Simulation summary

Measurements on MoSe2 (P63/mmc) find a band gap of 1.09 eV.
Q: What does optB86b-vdW give for 2H-MoSe2 in P63/mmc?
A: The calculated E_g is 0.83 eV.

Task: estimate the DFT (r2SCAN) result for hexagonal NbRe₄₇ in No. 189.
Answer: calculated E_g 0.00 eV

Task: estimate the DFT (r2SCAN) result for cubic NbRh₃B in No. 221.
Answer: calculated E_g 0.00 eV

Q: What does DFT (r2SCAN) give for orthorhombic LiGdO₂ in No. 62?
A: The calculated E_g is 4.67 eV.

Task: estimate the hybrid DFT (HSE06) result for orthorhombic HfZr₂Ir₃Sb₃ in No. 44.
Answer: calculated E_g 2.11 eV

Q: What does HSE06+D3 give for orthorhombic Tl₂Cu₂GeS₄ in No. 49?
A: The calculated E_g is 1.09 eV.

Task: estimate the hybrid DFT (HSE06) result for tetragonal LiLuO₂ in No. 141.
Answer: calculated E_g 5.90 eV

Q: What does hybrid DFT (HSE06) give for monoclinic Rb₂PdF₄ in No. 12?
A: The calculated E_g is 4.44 eV.

In experiments on ZrOsSi (Pnma), the band gap is 0 eV (a metal, no gap).
Q: What does DFT (r2SCAN) give for hexagonal ZrOsSi in No. 189?
A: The calculated E_g is 0.00 eV.

Task: estimate the r2SCAN+rVV10 result for rhombohedral Ba₅Pt₃Sb in No. 160.
Answer: calculated E_g 0.00 eV

Task: estimate the hybrid DFT (HSE06) result for tetragonal Al₂TeS₂ in No. 109.
Answer: calculated E_g 3.51 eV

Q: What does hybrid DFT (HSE06) give for monoclinic VSbO₅ in No. 15?
A: The calculated E_g is 3.50 eV.

Q: What does DFT (PBEsol) give for cubic Mg₄Rh₇P₆ in No. 229?
A: The calculated E_g is 0.00 eV.

Measurements on Mg2Si (Fm-3m) find a band gap of 0.77 eV (extrapolated to 0 K).
Q: What does DFT (r2SCAN) give for anticotunnite dimagnesium silicide?
A: The calculated E_g is 0.00 eV.

Task: estimate the hybrid DFT (HSE06) result for rhombohedral calcium monouranate.
Answer: calculated E_g 3.83 eV

Q: What does hybrid DFT (HSE06) give for β-cadmium monouranate?
A: The calculated E_g is 3.86 eV.

Q: What does DFT (r2SCAN) give for orthorhombic VCoB₃ in No. 63?
A: The calculated E_g is 0.00 eV.

Q: What does TASK give for tetragonal dilithium tetrachlorozincate in No. 139?
A: The calculated E_g is 4.84 eV.

Measurements on PbWO4 (I41/a) find a band gap of 3.9 eV (scheelite).
Task: estimate the HSE06+D3 result for scheelite-type lead(II) tungstate.
Answer: calculated E_g 4.40 eV

Task: estimate the hybrid DFT (HSE06) result for cubic perovskite caesium calcium chloride in No. 221.
Answer: calculated E_g 6.86 eV

In the lab, BaSi2O2N2 (phase not stated) shows a band gap of 6.6 eV.
Q: What does HSE06 with spin-orbit coupling give for orthorhombic BaSi₂O₂N₂ in No. 36?
A: The calculated E_g is 4.45 eV.

Q: What does hybrid DFT (HSE06) give for rhombohedral CaSnSe₂ in No. 166?
A: The calculated E_g is 1.45 eV.

Q: What does hybrid DFT (HSE06) give for Zn3Be2Se5 in C2?
A: The calculated E_g is 3.30 eV.

Q: What does DFT (r2SCAN) give for ScNiSn in Pnma?
A: The calculated E_g is 0.00 eV.